First-principles data

BaSrZrSnO6 (Pmmm), 1 + 1 superlattice; rigid-ion Morse (force field); bulk modulus 166 GPa
3C-gallium phosphide; PBEsol; atomic volume 20.6 Å3/atom [observed: volume = 20.24 Å³/atom (diffraction)]
Mg3P2 (Pn-3m); MACE-MPA-0+D3(BJ) (machine-learned potential); atomic volume 20.7 Å3/atom [observed: volume = 20.75 Å³/atom (diffraction)]
HfSTe (P3m1); LDA; atomic volume 24.1 Å3/atom
iron(II) bromide, 2D sheet; r2SCAN+rVV10; enthalpy of formation -0.82 eV/atom
TiMoS4 (P-6m2); optB88-vdW; density of states N(E) averaged over approximately E_F ± 0.4 eV 0.212 states/eV per atom
CdMgAsI (R3m); PBEsol; enthalpy of formation -0.47 eV/atom
HfZrCN (Pm), 2 + 2 superlattice; PET-MAD-S 1.6 (machine-learned potential); atomic volume 12.4 Å3/atom
HfTiO4 (P21212); PBEsol (remark: doubtful); m_e* 3.73 m0
ordered BaZr0.5Ti0.5O3 (Pmm2); r2SCAN; lattice parameter along the a axis 4.115 angstrom; lattice constant b 8.133 angstrom; c-axis length 4.181 angstrom; density 6.050 g/cm³; mean NN distance 2.141 angstrom; avg. distance from Ba to its 12 NNs 2.916 angstrom
WSSe, sheet, two layers, turned 180°, Se over S; HSE06; computed electronic band gap 1.72 eV
ordered ZrSi0.5Ge0.5O4 (I-4); PBEsol; lattice parameter along the a axis 4.805 angstrom; c-axis length 10.50 angstrom; density 5.631 g/cm³; mean NN distance 1.790 angstrom; avg. distance from Zr to its 8 NNs 2.200 angstrom
IrPt (P-6m2), 3 + 3 superlattice; SCAN; density of states N(E) averaged over approximately E_F ± 0.4 eV 1.303 states/eV per atom
VSSe, 2D sheet, two layers, turned 180°, Se over Se; LDA (remark: doubtful); E_vac − E_F 5.63 eV
SnBiSbTe4, 2D sheet, two layers, turned 180°, Te over Te; rVV10; bilayer E_bind per unit area 0.236 J m⁻²
ordered Al0.25In0.25Ga0.5Sb (Pm), 1 + 1 superlattice; PET-OMat-S (machine-learned potential); enthalpy of formation -0.12 eV/atom